rMS-RPBEl run on GaFeMn6O2 (No. 225) finished: net spin moment = 2.11 μB/atom
PBEsol run on TlSr3 (No. 123), constrained to the Sr3Al lattice finished: bulk modulus B = 22 GPa
MEAM (force field) run on L10 CoPt (P4/mmm), -0.75% biaxial strain in the (001) plane finished: mean atomic volume = 13.4 Å³ per atom [observed: unstrained CoPt (P4/mmm): volume 13.34 Å³/atom (diffraction)]
PBEsol run on In2Te3 (No. 109) finished: ΔHf = -0.23 eV/atom [observed: In2Te3 (F-43m): formation enthalpy -191.7 kJ/mol, or -0.3974 eV/atom]
r2SCAN run on ZnKRbTe (No. 216) finished: minimum optical phonon frequency ω_min at the Γ point (imaginary modes negative) = 46.18 cm⁻¹
PBEsol run on alpha-Pd3Nb, biaxially strained by +3% in the (110) plane, cell otherwise fixed finished: average DOS within approximately ±0.2 eV of the Fermi level = 0.501 states/eV per atom, mean Fermi velocity ⟨vF⟩ = 4.352 10⁵ m/s, E_strained − E_unstrained = 39.40 meV atom⁻¹, half-trace of the in-plane stress tensor (compression negative) = 13.41 GPa
HSE06 run on Hf2VSi2Ge (Cmmm) finished: ΔHf = -0.36 eV/atom
HSE06 run on CuAuInAlTe4 (I-4), +1.6% biaxial strain in the (110) plane, other dimensions held finished: mean nearest-neighbor separation = 2.679 Å, minimum first-shell coordination distance d_min of Au = 2.762 Å, longest center-to-vertex distance in the Au coordination polyhedron = 2.770 Å